1. cubic ScZrRhCu (space group No. 216), +2.25% equibiaxial strain in (001), other strain components zero: r2SCAN meta-GGA (remark: without LO-TO splitting) highest Γ-point phonon frequency 226 cm^-1
2. tetragonal Ag2RbPS4 (space group No. 121), lattice parameters set to Na2RbPS4 values: DFT (PBEsol) (remark: without LO-TO splitting) highest Γ-point phonon frequency 474 cm^-1
3. orthorhombic InB4P4Sb (space group No. 44): PET-OMAD-S (machine-learned potential) (remark: without LO-TO splitting) highest Γ-point phonon frequency 719 cm^-1
4. tetragonal ordered Na0.5K0.5CdAs (space group No. 99): PET-OMAD-S (machine-learned potential) (remark: without LO-TO splitting) highest Γ-point phonon frequency 173 cm^-1
5. cubic WSe3 (space group No. 204), (001) biaxial strain, ε = -2%: GFN1-xTB (tight binding) (remark: without LO-TO splitting) highest Γ-point phonon frequency 310 cm^-1
6. trigonal Ni9CdIn2 (space group No. 164), lattice parameters set to Pt9CdIn2 values: DFT (PBEsol) (remark: without LO-TO splitting) highest Γ-point phonon frequency 140 cm^-1
7. monoclinic CuAgCdGeS2Te2 (space group No. 5): PET-OMat-S (machine-learned potential) (remark: without LO-TO splitting) highest Γ-point phonon frequency 296 cm^-1
8. monoclinic ordered Ga0.5Al0.5As0.75Sb0.25 (space group No. 5): PET-OMAD-S (machine-learned potential) (remark: without LO-TO splitting) highest Γ-point phonon frequency 341 cm^-1
9. trigonal AuInSb (space group No. 156): DFT (PBEsol) (remark: without LO-TO splitting) highest Γ-point phonon frequency 125 cm^-1
10. Cd6PtAg (space group Amm2): r2SCAN meta-GGA (remark: without LO-TO splitting) highest Γ-point phonon frequency 163 cm^-1
11. tetragonal ordered Hf0.5Zr0.5O2 (space group No. 115), [001]–[110] shear strain: +4.5%: r2SCAN meta-GGA (remark: without LO-TO splitting) highest Γ-point phonon frequency 669 cm^-1
12. trigonal Sr2CoZnO2Se2 (space group No. 156): HSE06 hybrid DFT (remark: not the ground state; without LO-TO splitting) highest Γ-point phonon frequency 629 cm^-1
13. rhombohedral ordered HgSe0.8Te0.2 (space group No. 160), uniaxial strain ∥ [0001]: -2.4%: DFT (PBEsol) (remark: without LO-TO splitting) highest Γ-point phonon frequency 176 cm^-1
14. Pb3W2N6 (space group I4/mmm), on the lattice of Ca3W2N6: r2SCAN meta-GGA (remark: without LO-TO splitting) highest Γ-point phonon frequency 904 cm^-1
15. tetragonal MgCoO2 (space group No. 123): SOGGA (remark: not the ground state; without LO-TO splitting) highest Γ-point phonon frequency 499 cm^-1
16. tetragonal V2SiO5 (space group No. 141), uniaxially strained by -4.5% along [001], zero transverse strain: r2SCAN meta-GGA (remark: without LO-TO splitting) highest Γ-point phonon frequency 1017 cm^-1
17. monoclinic CaMnS2O8 (space group No. 12), lattice parameters set to CaCoS2O8 values: r2SCAN meta-GGA (remark: without LO-TO splitting) highest Γ-point phonon frequency 1253 cm^-1
18. tetragonal ordered MgS0.5Se0.5 (space group No. 141), 2 GPa: SevenNet-l3i5 (machine-learned potential) (remark: without LO-TO splitting) highest Γ-point phonon frequency 271 cm^-1
19. monoclinic Na3ScP2O8 (space group No. 12): DFT (PBEsol) (remark: without LO-TO splitting) highest Γ-point phonon frequency 1152 cm^-1
20. Ti6Ga2C (space group P4/mmm), +1% uniaxial strain along [001]: r2SCAN meta-GGA (remark: without LO-TO splitting) highest Γ-point phonon frequency 711 cm^-1
21. NaRbTe (space group F-43m): PET-OMAD-S (machine-learned potential) (remark: without LO-TO splitting) highest Γ-point phonon frequency 105 cm^-1
22. B1 BaO, (001) biaxial strain, ε = -1%: rigid-ion Morse (force field) (remark: without LO-TO splitting) highest Γ-point phonon frequency 291 cm^-1; vs observed: unstrained BaO (Fm-3m): highest zone-centre phonon = 146 cm⁻¹ (infrared TO mode)
23. orthorhombic ordered Si0.5Ge0.125Sn0.375 (space group No. 25), (010) biaxial strain, ε = +0.8%: DFT (PBEsol) (remark: without LO-TO splitting) highest Γ-point phonon frequency 423 cm^-1
24. monoclinic ordered AgInSe0.5S1.5 (space group No. 5), (001) biaxial strain, ε = +1.5%: r2SCAN meta-GGA (remark: without LO-TO splitting) highest Γ-point phonon frequency 312 cm^-1